First-principles data

r²SCAN+SOC run on Pt2Ag3 (P2/m) finished: density of states within about 0.4 eV of the Fermi energy = 0.476 states/eV per atom
r2SCAN meta-GGA run on Cd4Au4InSn3 (P-43m) finished: density of states within about 0.4 eV of the Fermi energy = 0.332 states/eV per atom
r²SCAN+D3(BJ) run on ordered Hf0.25Zr0.75S0.25Te1.75 (P3m1), neutral Zr vacancy (site 2 of 3), 48-atom simulation cell finished: density of states within about 0.4 eV of the Fermi energy = 0.308 states/eV per atom
r2SCAN meta-GGA run on FeAl (Pm-3m) finished: density of states within about 0.4 eV of the Fermi energy = 1.034 states/eV per atom, spin polarization near the Fermi level = -79.13 %, highest spin magnetic moment among all atomic sites = 0.875 μB; vs measured: ordered moment 0 μB (for Fe)
DFT-LDA run on Zn2Al3 (P-3m1), Ga at the Al position (next to 6 Al and 6 Zn), 1 out of 21 finished: density of states within about 0.4 eV of the Fermi energy = 0.346 states/eV per atom
DFT-LDA run on MnFe9CoPt (P4mm) finished: density of states within about 0.4 eV of the Fermi energy = 1.136 states/eV per atom, spin polarization near the Fermi level = 1.23 %, highest spin magnetic moment among all atomic sites = 2.605 μB
DFT-LDA run on Ni5In3 (Cmmm) (remark: doubtful: the average over energy may be far from the value at the Fermi level itself, and can even change the other way) finished: density of states within about 0.4 eV of the Fermi energy = 0.592 states/eV per atom
PBEsol+SOC run on NpCo2 (Fd-3m) (remark: doubtful) finished: density of states within about 0.4 eV of the Fermi energy = 2.320 states/eV per atom, highest spin magnetic moment among all atomic sites = 0.044 μB; vs measured: ordered moment 0.5 μB (cubic Laves phase (MgCu2 type), for Np, neutron diffraction or Mössbauer)
N12 run on Ti3MoCo2 (P4/mmm) finished: density of states within about 0.4 eV of the Fermi energy = 0.961 states/eV per atom
DFT-LDA run on Ba2PtCuSb2 (P-6m2), neutral C interstitial, 24-atom cell finished: density of states within about 0.4 eV of the Fermi energy = 0.355 states/eV per atom
r²SCAN+SOC run on Zr3IrN (Cmcm) finished: density of states within about 0.4 eV of the Fermi energy = 0.537 states/eV per atom
DFT (PBEsol) run on Pd3Cu2Sb (P2/m) finished: density of states within about 0.4 eV of the Fermi energy = 0.367 states/eV per atom
r²SCAN+SOC run on La2Cu2O5 (Pbam), Pb substituting for Cu, 1 in 8 finished: density of states within about 0.4 eV of the Fermi energy = 0.216 states/eV per atom
DFT-LDA run on CuCoGaO4 (Imma), Rh at the Co position, 1 out of 4 (remark: not the ground state; doubtful) finished: density of states within about 0.4 eV of the Fermi energy = 0.708 states/eV per atom, spin polarization near the Fermi level = -18.37 %, cell spin magnetic moment = 9.299 μB, highest spin magnetic moment among all atomic sites = 2.636 μB
MVS run on Sr2IrPt3Ga4 (P-4m2) finished: density of states within about 0.4 eV of the Fermi energy = 0.391 states/eV per atom
r²SCAN+rVV10 run on La2CuZn4Al3 (P-4m2) finished: density of states within about 0.4 eV of the Fermi energy = 0.454 states/eV per atom
DFT (PBEsol) run on MgFeBi2O6 (R3), Li at the Mg position, 1 out of 4 finished: density of states within about 0.4 eV of the Fermi energy = 0.309 states/eV per atom, spin polarization near the Fermi level = -97.30 %, cell spin magnetic moment = 9 μB, highest spin magnetic moment among all atomic sites = 1.713 μB
r2SCAN meta-GGA run on UNCl (P4/nmm) (remark: doubtful) finished: density of states within about 0.4 eV of the Fermi energy = 0.666 states/eV per atom, spin polarization near the Fermi level = 99.87 %
DFT (PBEsol) run on TiTaMo2 (P4mm), neutral Ti on the Mo site (8-fold site), 32-atom simulation cell finished: density of states within about 0.4 eV of the Fermi energy = 1.069 states/eV per atom
HISS run on Ti5Pd (Cmmm), W at the Ti position (site 3 of 3), 5% W-doped finished: density of states within about 0.4 eV of the Fermi energy = 0.588 states/eV per atom
r2SCAN meta-GGA run on ordered CaZnSi0.5Ge0.5 (P-6m2) (remark: doubtful: the average over energy may be far from the value at the Fermi level itself, and can even change the other way) finished: density of states within about 0.4 eV of the Fermi energy = 0.241 states/eV per atom
HSE06 hybrid DFT run on MgTaNi2 (P4/mmm) finished: density of states within about 0.4 eV of the Fermi energy = 0.352 states/eV per atom
BEEF-vdW run on A15 Nb3Pt (Pm-3n), Mo at the Pt position, 1 out of 8 finished: density of states within about 0.4 eV of the Fermi energy = 1.019 states/eV per atom
HISS run on Nb3S4 (P63/m), Zr substituting for Nb, 1 in 12 finished: density of states within about 0.4 eV of the Fermi energy = 0.169 states/eV per atom